| Formula | Space group | Case | Theory | Calculated smallest direct gap [eV] | expt. |
|---|---|---|---|---|---|
| Ba$_{2}$TiZrO$_{6}$ | P4/mmm | - | PBEsol+U | 2.558 | - |
| Sr$_{2}$PtSeO$_{6}$ | I4/m | - | GGA-PBE | 0.173 | - |
| MgZn5Se3Te3 | P3m1 | - | WC | 0.620 | - |
| W2SSe3 | P3m1 | -1.5% uniaxial strain along [1-100], other dimensions held | GFN1-xTB (tight binding) | 1.784 | - |
| AgLaNCl | R3m | ε$_{biax}$ = +1% in the (0001) plane | DFT-LDA | 2.367 | - |
| ordered InSe$_{0.75}$S$_{0.25}$ | P3m1 | - | PBE0@PBE | 1.699 | - |
| Li$_{3}$BaGaTe$_{4}$ | P$\bar{4}$3m | lattice fixed to that of Li$_{3}$SrGaTe$_{4}$ | GGA-PBEsol | 1.496 | - |
| LiBr | P6$_{3}$/mmc | - | HSE06@PBE | 6.010 | LiBr (Fm-3m): band gap = 7.6 eV |
| Sr$_{2}$ZrTiO$_{6}$ | Fm$\bar{3}$m | - | HSE | 3.907 | - |
| Al$_{6}$As$_{5}$Sb | P3m1 | ε$_{biax}$ = +1% in the (0001) plane, all other strains zero | HSE06@PBE | 1.252 | - |
| Na$_{3}$NbO$_{8}$ | I$\bar{4}$2m | - | GGA-PBEsol | 2.769 | - |
| LaCuOTe | P4/nmm | - | r²SCAN | 1.511 | band gap = 2.4 eV (powder, optical measurement) |